Calculated properties

Task: estimate the r²SCAN result for Mg₂RhIn₃ (space group R3̄m).
Answer: density ρ 6.523 g cm⁻³, ⟨dNN⟩ 2.870 Å, cell length a 5.822 Å, length of lattice vector c 12.90 Å and In–neighbour distance averaged over the 12 closest atoms 3.063 Å

Task: estimate the r²SCAN result for GeAs₂ (germanium diarsenide) (space group Pa3̄).
Answer: density ρ 5.919 g cm⁻³, ⟨dNN⟩ 2.468 Å, cell length a 6.297 Å and avg. 1NN shell distance (As site) 2.378 Å

Q: What does r²SCAN give for TeO₃ (tellurium trioxide) (space group R3̄c)?
A: The density ρ is 6.349 g cm⁻³.
In experiments on it, the density is 5.07 g/cm³.

Task: estimate the r²SCAN+D3(BJ) result for W₂TiS₅Te (space group Cm).
Answer: density ρ 6.521 g cm⁻³, ⟨dNN⟩ 2.430 Å, cell length a 15.93 Å, b-axis lattice constant 3.273 Å, length of lattice vector c 7.443 Å and conventional unit cell angle β 112.6 deg

Task: estimate the r²SCAN result for TaNb₂Co₂Mo (space group Cmmm).
Answer: density ρ 10.81 g cm⁻³, ⟨dNN⟩ 2.569 Å, cell length a 3.456 Å, b-axis lattice constant 4.286 Å, length of lattice vector c 12.04 Å and average nearest-neighbor distance at the 8-coordinate Co site 2.645 Å

Task: estimate the r²SCAN result for Sr₂MnSnO₆ (space group I4/m).
Answer: density ρ 6.118 g cm⁻³, ⟨dNN⟩ 2.057 Å, cell length a 5.519 Å, length of lattice vector c 7.928 Å and average nearest-neighbor distance at the 6-coordinate Mn site 1.907 Å

Q: What does r²SCAN give for ordered Zr₀.₅Ti₁.₅OS (space group P3m1)?
A: The density ρ is 5.345 g cm⁻³, the ⟨dNN⟩ is 2.259 Å, the cell length a is 3.219 Å, the length of lattice vector c is 11.46 Å and the average nearest-neighbor distance at the 6-coordinate O site is 2.203 Å.

Task: estimate the r²SCAN result for NbPt3 (space group Pm-3m) (+0.5% biaxial strain in the (001) plane).
Answer: density ρ 17.88 g cm⁻³, ⟨dNN⟩ 2.808 Å, shortest Nb–X distance (X in the first shell) 2.808 Å, distance from niobium to the furthest atom in its first coordination sphere 2.824 Å and lattice strain Δd/d0 of the (001) planes -0.615 %

Task: estimate the r²SCAN result for Ba2SrPbTe2S2 (space group P2/m).
Answer: density ρ 5.211 g cm⁻³, ⟨dNN⟩ 3.237 Å, cell length a 8.048 Å, b-axis lattice constant 4.625 Å, length of lattice vector c 8.087 Å and conventional unit cell angle β 109.8 deg

Q: What does r²SCAN give for ordered In₀.₂Ga₀.₄Al₀.₄As (space group R3m)?
A: The density ρ is 4.744 g cm⁻³, the ⟨dNN⟩ is 2.468 Å, the cell length a is 4.070 Å, the length of lattice vector c is 49.99 Å and the average nearest-neighbor distance at the 4-coordinate As site is 2.496 Å.

Q: What does r²SCAN give for Zr₂Co (space group I4/mcm)?
A: The density ρ is 7.267 g cm⁻³, the ⟨dNN⟩ is 2.708 Å, the cell length a is 6.296 Å, the length of lattice vector c is 5.566 Å and the average nearest-neighbor distance at the 15-coordinate Zr site is 3.165 Å.
When Zr2Co (I4/mcm) is measured, a = 6.36, c = 5.514 Å (303 K, powder XRD).

Task: estimate the r²SCAN result for Zn₃S₂Se (space group P31m).
Answer: density ρ 4.557 g cm⁻³, ⟨dNN⟩ 2.350 Å, cell length a 6.703 Å, length of lattice vector c 6.354 Å and average nearest-neighbor distance at the 4-coordinate Zn site 2.375 Å